First-principles data

| compound | space group | case | method | result | expt. |
|---|---|---|---|---|---|
| BaCuF₄ | Cmc2₁ | - | r2SCAN | largest atomic spin magnetic moment 0.785 μ_B | - |
| rutile-type SiO₂ | - | - | HSEsol | calculated widest DOS gap near the Fermi level E_F 7.610 eV; calculated E_LUMO − E_HOMO 7.610 eV | optical gap = 8.75 eV (single crystal, 290 K, optical absorption threshold) |
| YSc2In2N5 | C2/m | (100) surface, 18.7 Å film | PBEsol | avg. NN distance r_NN 2.218 Å; film thickness measured between the outermost atomic centers 17.38 Å; minimum nearest-neighbour distance 2.016 Å | - |
| YGa₂ | P6/mmm | - | PW91 | N(E) within ~0.4 eV of E_F 0.436 states/eV per atom | - |